When ordered Ga₀.₄Al₀.₆N in I4/mmm is calculated with LAK, the volume is 8.8 Å³/atom.
When SiSSe in Cc is calculated with PBEsol, the volume is 23.6 Å³/atom.
When Cu₂PbGeCl₆ in R-3 is calculated with PBEsol, the volume is 24.9 Å³/atom.
We ran r²SCAN+SOC on Ga₃AlP₃N in Pmm2 and found that its volume is 17.5 Å³/atom.
We ran PBEsol on CaCu₂Sn in R-3m and found that its volume is 20.1 Å³/atom.
When Rb₅InC₂O₆F₂ in Pm is calculated with HISS+SOC, the volume is 19.2 Å³/atom.
We ran SevenNet-0 (machine-learned potential) on ordered Zn₀.₂₅Cd₀.₇₅P₂ in P1 and found that its volume is 23.0 Å³/atom.
As measured, BAs (F-43m) at ambient pressure has a volume of 13.63 Å³/atom (diffraction). We ran r²SCAN+D4 on cubic boron arsenide in F-43m (at a pressure of 6 GPa) and found that its volume is 13.0 Å³/atom.
When MnCrB₂ in Amm2 is calculated with r2SCAN, the volume is 8.4 Å³/atom.
We ran rev-vdW-DF2 on BaPdBiO₆ in P312 and found that its volume is 16.3 Å³/atom.
We ran HSE12s on tantalum arsenide in I4₁md and found that its volume is 17.1 Å³/atom.
When Zn4SSe2Te in I-42m (-3% uniaxial strain along [001]) is calculated with HSE06, the volume is 23.4 Å³/atom.
We ran rVV10 on H₂Ba₂SOI₂ in Cm and found that its volume is 26.7 Å³/atom.
When Na₃Ag₂AuCl₆ in C2/m is calculated with HSE06, the volume is 29.0 Å³/atom.
When K₃Ag₃P₂ in R-3m is calculated with SevenNet-0 (machine-learned potential), the volume is 28.4 Å³/atom.
Measurements on NbS (P63/mmc) find a volume of 15.42 Å³/atom (diffraction). We ran HSE06 on NiAs-type niobium monosulfide and found that its volume is 15.2 Å³/atom.
We ran PBEsol on Ca₂PF in Pmmn (+2% isotropic strain within the (001) plane) and found that its volume is 21.2 Å³/atom.
We ran PBEsol on GdAuF₆ in R-3 (remark: doubtful) and found that its volume is 18.1 Å³/atom.
When chalcopyrite ZnSiSb₂ is calculated with HSE06, the volume is 27.6 Å³/atom.
We ran PBE0-1/3 on ordered Mg₀.₅CdZn₀.₅SO in Pm and found that its volume is 17.9 Å³/atom.
When ScZrRhCu in F-43m is calculated with vdW-DF3-opt2, the volume is 17.0 Å³/atom.
When Na2Al2PoTe3 in Fmm2 is calculated with r2SCAN, the volume is 30.1 Å³/atom.
When YPd₂Al in P6₃/mmc is calculated with vdW-DF-cx, the volume is 18.5 Å³/atom.
When Pb₃SnS₄ in R-3m is calculated with vdW-DF-cx, the volume is 25.4 Å³/atom.
When HgCu4 in I4/m (-1% uniaxial strain along [110]) is calculated with SG4, the volume is 13.1 Å³/atom.
We ran PBEsol on HP-LaPdSn (+4.5% [11-20] uniaxial strain) and found that its volume is 23.6 Å³/atom.
We ran LDA on BaMgPt₂In in F222 and found that its volume is 22.2 Å³/atom.
When NbMoCu₆ in P4/mmm is calculated with SOGGA, the volume is 12.6 Å³/atom.
We ran r²SCAN+D3(BJ) on TaW₂C₂ in Immm and found that its volume is 11.9 Å³/atom.
We ran r²SCAN+D4 on I₃F in Cmc2₁ and found that its volume is 36.5 Å³/atom.
When Ba5MgS6 in C2/m is calculated with PBEsol, the volume is 29.3 Å³/atom.
We ran HSE06 on BeAg₂GeTe₄ in I-42m and found that its volume is 28.8 Å³/atom.